DFT results

Compound	Space group	Case	lab value	Functional	Remark	Result
YLuO3	R3c	-0.75% uniaxial strain along [11-20]	-	PBE0	-	calculated Eg (direct) 6.841 eV
CuK5Sb2	R-3m	+1.2% biaxial strain parallel to (0001)	-	PBEsol	without LO-TO splitting	top zone-centre optical mode 245 cm^-1
Fe2Co4InAl	R-3m	-	-	SevenNet-l3i5 (machine-learned potential)	-	average volume per atom 12.5 Å3/atom
Mg3Zn5O8	P3m1	-1% biaxial strain in the (11-20) plane	-	PBE+D3(BJ)	-	direction-averaged hole mass mh (harmonic mean) 0.871 m_e
trigonal Cr2NaK3O8	-	-	-	PBE+U	doubtful	electron effective mass 5.96 m_e
BaSrTi2O6	Imm2	+1.2% biaxial strain in the (010) plane	-	MACE-MPA-0 (machine-learned potential)	-	average volume per atom 13.1 Å3/atom
AsPN2Cl4	Cm	-	-	HSE06@PBE	-	calculated band gap 4.32 eV
ordered In0.5Al0.5N	P3m1	+2% biaxial strain parallel to (0001), zero out-of-plane strain	In0.5Al0.5N (alloy, wurtzite, P63mc): optical gap = 2.56 eV (film, sputtered on sapphire, degenerate n-type 10^20-10^21 cm-3, Burstein-Moss shifted)	GLLB-SC	-	calculated band gap 1.82 eV
Pb7S5Te2	C2/m	-	-	PBEsol	-	minimum optical phonon frequency ω_min at the Γ point (imaginary modes negative) 21.67 cm^-1
fcc iridium	-	-	volume = 14.15 Å³/atom (diffraction)	PBE	-	average volume per atom 14.5 Å3/atom
BC2N	Pmm2	-2.25% biaxial strain in the (100) plane	-	SevenNet-0+D3(BJ) (machine-learned potential)	-	strain-induced change in total energy 16.64 meV atom⁻¹; average in-plane normal stress (+ tensile, − compressive) -21.13 GPa
Ir3La	R-3m	+2% uniaxial deformation along [1-100]	-	MACE-MPA-0 (machine-learned potential)	doubtful: the cells may differ in a second way, such as a distortion that only some of them made, so their differences needn't come from the stated change	strain-induced change in total energy -0.544 meV atom⁻¹; uniaxial stress σ (positive in tension) 2.182 GPa
WTi3C4	Pm-3m	-	-	MACE-MPA-0 (machine-learned potential)	-	ΔHf -0.71 eV per atom
MgSnP2	I-42d	-	-	PBEsol	-	ΔHf -0.30 eV per atom
LaFeO3	P3m1	-	LaFeO3 (Pnma): ordered moment = 4.6 μB (for Fe)	PBE	-	largest atomic spin magnetic moment 4.089 μB
AuNiMn2Sb2	R3m	-	-	PBEsol	-	average volume per atom 18.8 Å3/atom